Simulation summary

r2SCAN+rVV10 gives Cs₂Ag₂SrBr₆ (No. 12) a cell volume per atom of 36.8 Å³ per atom.
DFT (r2SCAN) predicts that La₂Y₃Co₂ (No. 12) has a cell volume per atom of 28.9 Å³ per atom.
DFT (r2SCAN) gives AcNpO₄ (No. 15) a cell volume per atom of 15.7 Å³ per atom.
DFT (r2SCAN) gives LaMgIr₂Ga₂ (No. 164) a cell volume per atom of 19.1 Å³ per atom.
DFT (r2SCAN) predicts that KHoSiS₄ (No. 4) has a cell volume per atom of 24.6 Å³ per atom.
r2SCAN+U gives Ba₃Ce₂O₅Cl₂ (No. 139) a cell volume per atom of 22.2 Å³ per atom.
DFT (r2SCAN) predicts that La₂Rh₃Bi₂ (No. 199) has a cell volume per atom of 24.7 Å³ per atom.
DFT (r2SCAN) gives cubic rubidium hexafluorotitanate(IV) (No. 225) a cell volume per atom of 17.5 Å³ per atom.
DFT (r2SCAN) gives brownmillerite Sr₂ScGaO₅ a cell volume per atom of 14.2 Å³ per atom.
r2SCAN+U gives weberite-type Ag₂MgFeF₇ a cell volume per atom of 13.2 Å³ per atom.
DFT (r2SCAN) predicts that Sc₂Mg₂Cu₂AgZn (No. 115) has a cell volume per atom of 17.1 Å³ per atom.
r2SCAN+U predicts that Cs₃SrV₂F₉ (No. 164) has a cell volume per atom of 17.3 Å³ per atom.
DFT (r2SCAN) predicts that TmHg3 (P63/mmc) has a cell volume per atom of 22.7 Å³ per atom.
DFT (r2SCAN) predicts that columbium (Nb) (No. 70) has a cell volume per atom of 18.4 Å³ per atom. Experimentally, Nb (Im-3m) has a volume of 18.56 Å³/atom (diffraction).
DFT (r2SCAN) gives β-diplatinum silicide a cell volume per atom of 14.6 Å³ per atom. Measurements on Pt2Si (I4/mmm) find a volume of 15.49 Å³/atom (diffraction).
DFT (r2SCAN) gives Ca₅AuPb₄ (No. 123) a cell volume per atom of 28.3 Å³ per atom.